Computed values

SnSi4Ge2C (Cm) (-1.5% biaxial strain in the (001) plane) was studied in r2SCAN meta-GGA (remark: without LO-TO splitting), where its top zone-centre optical mode equals 736 cm^-1.
hafnium zirconium carbide (Hf$_2$Zr$_2$C) (P4/mmm, #123) was studied in BEEF-vdW, where its lowest optical phonon frequency at Γ (imaginary shown as negative) equals 97.71 cm^-1.
Within HSE06 hybrid DFT, cadmium mercury beryllium selenide (Cd$_2$HgBe$_2$Se$_5$) (R3m, #160) (lattice fixed to that of Cd$_2$HgBe$_2$S$_5$) is found to have a calculated band gap of 1.67 eV.
the Hf-Co-Zn compound HfCoZn (Cmcm, #63) was studied in rev-vdW-DF2, where its DOS near E$_F$ (about ±0.2 eV) equals 0.546 states/eV per atom.
Within r2SCAN meta-GGA, Ta8SiGe3 (P422) is found to have a ΔH$_f$ of -0.40 eV per atom.
Within DFT (PBEsol), CuAu-type copper indium disulfide ((110) biaxial strain, ε = -1.5%) is found to have a cell volume per atom of 20.6 Å³ per atom. In experiments on unstrained CuInS2 (I-42d), the volume is 21.22 Å³/atom (diffraction).
Within PET-OMAD-S (machine-learned potential), half-Heusler TiIrAs (at p = 2 GPa) (remark: without LO-TO splitting) is found to have a top zone-centre optical mode of 258 cm^-1.
the Ba-Pd compound Ba$_2$Pd$_3$ (Immm, #71) was studied in r2SCAN meta-GGA, where its bulk modulus B equals 58 GPa.